formula; symmetry; case; observed; functional; atomic volume [Å³ per atom]
AlB2-type ScB₂; -; -; volume = 10.08 Å³/atom (diffraction); MACE-MPA-0 (machine-learned potential); 10
cubic Ba₂TiSnO₆; #225; -; -; hybrid DFT (HSE06); 13
CsNaO2; C2/c; -; -; DFT (r2SCAN); 21
NbWMoSe6; Cm; at 3 GPa; -; HSE06+D3(BJ); 18
triclinic K₂H₄CoSe₂O₁₀; #2; -; volume = 12.52 Å³/atom (diffraction); DFT-PBEsol; 13
Pt6GaSn; Fm-3m; at 6 GPa; -; OFR2; 15
monoclinic V₃Co₂; #15; -; -; MACE-MPA-0 (machine-learned potential); 12
cubic Cs₂AgBiBr₆; #225; under 3 GPa pressure; -; r2SCAN+D3(BJ); 33
tetragonal Cu₂NiAl₃; #123; -; -; DFT-PBEsol; 12
InGa4P3Sb2; Imm2; -; -; DFT (r2SCAN); 25
tetragonal Cr₈Ir; #139; -3% uniaxial deformation along [001]; -; DFT (r2SCAN); 11
orthorhombic CuAlTe₂; #31; -; -; hybrid DFT (HSE06); 28
tetragonal ordered CdSe₀.₅Te₀.₅; #115; -; -; DFT-PBEsol; 31
rhombohedral Sc₃In₂Ga₂N₇; #160; -; -; DFT-PBEsol; 11
ScIn2SiTe2; C2/c; at 1 GPa; -; DFT-PBEsol; 25
BeGePSb; Cc; -; -; DFT-PBEsol; 21